Simulation summary

Formula, Space group, Case, Functional, Remark, Average volume per atom [Å^3/atom], experimental value
CuF₆Tc, R-3, -, SevenNet-0 (machine-learned potential), -, 14.2, -
HfNV₂, P4/nmm, -, vdW-DF-cx, -, 12.7, -
CO₂, P4₂/mnm, pressure: 0.5 GPa, rVV10, doubtful: two programs disagree under rVV10, 13.4, "CO2 (Pa-3) at ambient pressure: volume 14.82 Å³/atom (150 K, diffraction)"
Co₃V, P6₃/mmc, -1% isotropic strain within the (10-10) plane, PBEsol, -, 10.3, unstrained Co3V (P6/mmm): volume 11.21 Å³/atom (diffraction)
Si₂W₃, P4/mbm, -1% isotropic strain within the (001) plane, r2SCAN+SOC, -, 14.2, -
scheelite O₄SrW, -, -, HSE06, -, 14.9, -
Co8TiMn3Ga4, Pm-3m, -, r2SCAN, -, 11.7, -
RuSb, Pnma, +0.8% biaxial strain in the (010) plane, CHGNet 0.3.0 (machine-learned potential), doubtful: it relaxed to a cell whose proportions differ from the given one's by over 8%, 18.8, unstrained RuSb (Pnma): volume 18.15 Å³/atom (diffraction)
C₁₄H₈Hg₂I₄S₆, P-1, +2.25% isotropic strain within the (001) plane, PET-OMat-S+D3(BJ) (machine-learned potential), -, 18.1, "unstrained C14H8Hg2I4S6 (P-1): volume 17.91 Å³/atom (100 K, diffraction)"
NiCoPd3Al, P-6m2, -, r2SCAN, -, 13.6, -
K₂O₄U, I4/mmm, -, r2SCAN+D3(BJ), -, 17.5, volume 17.62 Å³/atom (diffraction)
Ba₂CaNbSe₆, C2/m, -, r2SCAN, -, 29.2, -
C₂H₈ClNOGe, P-1, pressure: 3 GPa, HSE06+D3, -, 9.2, -
Nb3S2Te4, P3m1, at 4.5 GPa, r2SCAN+D3(BJ), -, 22.6, -
Ca₄ClS₂Sb, I4/mmm, -, r2SCAN, -, 26.2, -
C₂₈H₂₀N₂O₄, C2/c, pressure: 3 GPa, HSE06+D3(BJ), -, 8.2, "C28H20N2O4 (C2/c) at ambient pressure: volume 9.51 Å³/atom (123 K, diffraction)"
C₆Cl₄O₂, P2₁/c, -, rVV10, -, 16.3, "volume 17.01 Å³/atom (100 K, diffraction)"
MoS₂Te₂Zr, P-6m2, -, r2SCAN+rVV10, -, 22.6, -
As₄CaLi₂Zr, P4mm, +0.75% isotropic strain within the (110) plane, optB88-vdW, -, 19.7, -
CdGePb₂Te₄, Cmmm, -, PET-OMat-S (machine-learned potential), -, 32.0, -
GaScZn, P-62m, -, PBEsol, -, 16.9, -
AgCO₃, R-3c, -, OFR2, -, 11.2, -
CdCl₆InK, P312, -, PET-MAD-S 1.6+D3(BJ) (machine-learned potential), -, 28.5, -
Xe, P63/mmc, -, HSE06+D3, -, 72.1, -
Ag₃AuS₆, P1, -, PBEsol, -, 19.9, -
CoF₆Rb₂, Fm-3m, -, PBEsol, doubtful, 16.6, volume 16.82 Å³/atom (diffraction)
C₂GaSnV₄, P-6m2, -, PBEsol, -, 12.3, -
CrFeB8, Pmn21, at 8 GPa, PBEsol, -, 7.0, -
BaCoZnAl, R3m, -, r2SCAN, -, 22.8, -
OSSb, I4/mmm, pressure: 4 GPa, PBEsol, -, 16.3, -
C₄H₇BrINS₂, Cc, under uniaxial strain of -1.5% in the [100] direction, rVV10, -, 13.9, "unstrained C4H7BrINS2 (Cc): volume 14.56 Å³/atom (293 K, diffraction)"
Al, Pm-3n, -, rMS-RPBEl, -, 17.0, Al (Fm-3m): volume 16.60 Å³/atom (diffraction)